crystal  symmetry  functional  cell volume per atom [A^3/atom]  experiment
Ag2ZnSnS4  C2221  r²SCAN  24.1  -
Nb5SeS4  P-6m2  PBEsol  15.6  -
scheelite-type YAsO4  I41/a  r²SCAN  11.7  YAsO4 (I41/amd): volume = 12.40 Å³/atom (diffraction)
In$_{2}$SnTe$_{2}$Se$_{2}$  P$\bar{3}$m1  r2SCAN+rVV10  33.5  -
NiCo2(AsO4)2  Cmce  r2SCAN+U  10.8  -
Sb2TeSe2  Pnma  r2SCAN+D4  31.0  Sb2TeSe2 (R3m): volume = 28.79 Å³/atom (diffraction)
Zr$_{2}$NbCd$_{3}$  P4/mmm  r²SCAN  21.2  -
LiMg$_{2}$AuAs$_{2}$  I$\bar{4}$2d  HSE06  19.8  -
silver indium disulfide  R$\bar{3}$m  r²SCAN  19.9  volume = 19.76 Å³/atom (diffraction)
Lu7Mn9Te32  P4mm  r2SCAN+rVV10  29.9  -
beta-MnS  F-43m  HSEsol  21.4  volume = 21.95 Å³/atom (diffraction)
MgTiO$_{2}$F$_{2}$  Pc  r2SCANh  10.7  -